Ta2O5(100) surface [Cmmm], 3.9 Å film by HSE06@PBE → calculated bandgap 4.79 eV [measured: bulk Ta2O5 (phase not stated): band gap 3.9 eV]
ordered WS0.5Se1.5 [P2/m], 2D form, 1 layer by LDA (VWN) → calculated bandgap 1.64 eV
zinc-blende InP by HSE06 → calculated bandgap 1.32 eV [measured: band gap 1.35 eV (cubic (-43m))]
ordered Ge0.5Si0.5O2(010) surface [Cmmm], 9.2 Å film by PBEsol+D3(BJ) → calculated bandgap 1.98 eV
NbSeTe [P63mc], 2D form, 5 layers by PBE → calculated bandgap 0.00 eV
wurtzite ZnTe(10-10) surface [P63mc], 15.1 Å film by PBE0@PBE → calculated bandgap 2.98 eV [measured: ZnTe (P63mc): band gap 2.3 eV (nanostructure, micro-photoluminescence of single nanowires at room temperature)]
AlTaO4 [I41md], (110) surface, 4.6 Å film by HSE06@PBE → calculated bandgap 5.67 eV
ordered Si1.5Ge0.5C(100) surface [I-4m2], 6.5 Å film by r²SCAN → calculated bandgap 0.00 eV
InGaSSe [R3m] by PBE0@PBE → calculated bandgap 1.67 eV
ordered MoTe1.5S0.5 [Cm] by rev-vdW-DF2 → calculated bandgap 0.61 eV
ScBiAlGaO6 [R3] by B3LYP → calculated bandgap 4.64 eV
Al2NP(11-20) surface [P3m1], 3.5 Å film by HSE06 → calculated bandgap 3.57 eV
ordered InTe0.5S0.5, 2D form by LDA → calculated bandgap 1.34 eV
monoclinic GaAlO3(100) surface [C2/m], 11.7 Å film by PBE → calculated bandgap 3.17 eV [measured: GaAlO3 (alloy, R-3c): band gap 6.45 eV (film, XPS energy-loss onset)]
LiBiSb7InTe14 [Pm] by HSE06 → calculated bandgap 0.00 eV
hexagonal-diamond Ge(10-11) surface [P63/mmc], 10.7 Å film, hydrogen-capped by HSE06 → calculated bandgap 1.35 eV
HfTe2, sheet by PBEsol → calculated bandgap 0.00 eV
Ta3Mo2WN6 [P3] by rVV10 → calculated bandgap 0.00 eV
Zr2O2STe(100) surface [P21], 17.4 Å film by LDA → calculated bandgap 0.96 eV
Cs2Ga2Br3Cl3 [Fmm2] by HSE06 → calculated bandgap 1.47 eV
zinc-blende BN(110) surface, 12.7 Å film by vdW-DF-cx → calculated bandgap 2.54 eV [measured: bulk BN (zinc blende, F-43m): band gap 6.1 eV (indirect)]
GaAlAsN [Cm] by revPBE+D3(BJ) → calculated bandgap 1.29 eV
YSc2AlN4(11-20) surface [R3m], 8.0 Å film by PBE → calculated bandgap 1.65 eV
ordered Sc0.5Al0.5N [P3m1] by WC → calculated bandgap 3.03 eV
Cu2InScO4(11-20) surface [P-3m1], 6.6 Å film by PBE → calculated bandgap 0.56 eV
Li2TaSbO6(11-20) surface [R-3], 10.4 Å film by HSE06@PBE → calculated bandgap 3.96 eV
wurtzite BP(10-10) surface, 11.1 Å film by HSE06@PBE → calculated bandgap 1.31 eV [measured: bulk BP (zinc blende, F-43m): band gap 2.0 eV]
1T-HfS2, 2D form, 1 layer by PBE0@PBE → calculated bandgap 2.80 eV [measured: bulk HfS2 (P-3m1): band gap 2.02 eV (300 K, transmittance and thermoreflectance)]
TaVO5 [P21/m] by HSE06 → calculated bandgap 3.00 eV
B1 YSb(001) surface, 15.3 Å film by revPBE → calculated bandgap 0.00 eV
SiC [P3m1], (11-20) surface, 6.2 Å film by HSE06 (remark: doubtful: the step to a band edge, which was taken from another method's bands, may not hold here) → calculated bandgap 0.00 eV [measured: bulk SiC (phase not stated): band gap 3.2 eV]
alpha-cristobalite SiO2 [P41212] by HSE06 → calculated bandgap 7.25 eV [measured: SiO2 (amorphous, fused silica): band gap 8.9 eV]